HSE06 gives HfCuAl in P-6m2 a volume of 16.6 Å³ per atom. PET-OMAD-S (machine-learned potential) predicts that Ti5Zr in P-62m has a volume of 17.7 Å³ per atom. r2SCAN+rVV10 gives NbW2S4Te2 in Cm a volume of 21.0 Å³ per atom. PBEsol gives KO8 in F222 a volume of 15.2 Å³ per atom. r2SCAN0 gives Ag2AlGaS3Te in P1 a volume of 23.4 Å³ per atom. HSE06 predicts that NbRuIrCo in Pmmm (biaxial ε_∥ = -1.6%, (001) plane) has a volume of 13.3 Å³ per atom. PET-OMat-S (machine-learned potential) gives Cu2InSb2 in P-3m1 (remark: doubtful: it relaxed to a cell whose proportions differ from the given one's by over 8%) a volume of 22.8 Å³ per atom. r²SCAN predicts that Hf2Ta3NbN6 in P-6m2 has a volume of 10.9 Å³ per atom. r²SCAN predicts that Mo2Al in I4/mcm has a volume of 15.3 Å³ per atom. PBEsol gives ZnRu2B2 in P4/mbm a volume of 10.1 Å³ per atom. PBEsol predicts that B2 CoFe in Pm-3m (biaxial ε_∥ = +1.2%, (110) plane) has a volume of 11.2 Å³ per atom. When unstrained CoFe (Pm-3m) is measured, the volume is 11.66 Å³/atom (diffraction). PBEsol gives Na2YBiTeSe3 in Pm a volume of 27.2 Å³ per atom. PBEsol gives body-centered cubic molybdenum (+1.5% [001] uniaxial strain) a volume of 15.4 Å³ per atom. Measurements on unstrained Mo (Im-3m) find a volume of 15.58 Å³/atom (diffraction). MACE-MPA-0+D3(BJ) (machine-learned potential) gives LaPbSbO6 in P312 (at 10 GPa) a volume of 13.9 Å³ per atom. r2SCAN+D3(BJ)-ATM+SOC gives Ti3TaAl2C2 in P3m1 a volume of 13.8 Å³ per atom. HSE06 predicts that Sc3Se2S2 in C2/m (biaxial ε_∥ = +3%, (001) plane) has a volume of 22.1 Å³ per atom. r²SCAN predicts that Zr2TaRu6Zn3 in Cmmm has a volume of 15.0 Å³ per atom. MS1 gives TiSi2S6 in P-31m a volume of 17.4 Å³ per atom. r2SCAN+D3(BJ) predicts that hafnium germanate in I-4m2 has a volume of 12.2 Å³ per atom. Experimentally, HfGeO4 (I41/a) has a volume of 10.34 Å³/atom (diffraction). HSE06 gives NbRh2Hg in I4/mmm (biaxial ε_∥ = -1%, (001) plane) a volume of 15.6 Å³ per atom. HSE06 gives Ag4SnSb in P4/mmm a volume of 20.5 Å³ per atom. PBEsol gives TiSiC2 in R3m (at 6 GPa) a volume of 11.3 Å³ per atom. LDA gives trigonal barium silicide in P-3m1 a volume of 24.0 Å³ per atom. As measured, BaSi2 (P-3m1) has a volume of 25.20 Å³/atom (diffraction). HSE06 predicts that SrPdRhGe2 in I-4m2 has a volume of 19.4 Å³ per atom. r2SCAN+rVV10 predicts that AgSnGaF6 in P3 has a volume of 13.1 Å³ per atom. r²SCAN gives Hg2Zn6S5Se3 in P3m1 a volume of 22.2 Å³ per atom. r2SCAN+SOC predicts that W3Ge5As in C2 has a volume of 15.3 Å³ per atom. SevenNet-0 (machine-learned potential) gives BaMgAlSn2 in I-4m2 a volume of 29.1 Å³ per atom. EAM (force field) predicts that B11 TiAg in P4/nmm has a volume of 17.7 Å³ per atom. Experimentally, TiAg (P4/mmm) has a volume of 17.17 Å³/atom (diffraction). r²SCAN predicts that tetragonal rutile tin(IV) oxide (biaxial ε_∥ = +1.5%, (100) plane) has a volume of 12.3 Å³ per atom. Experimentally, unstrained SnO2 (P42/mnm) has a volume of 11.97 Å³/atom (diffraction). r2SCAN+D3(BJ)+SOC predicts that Cd2HgMgS4 in Pmm2 has a volume of 24.4 Å³ per atom. BEEF-vdW gives Rh2PdZn3 in P4/mmm (at 4 GPa) a volume of 13.9 Å³ per atom.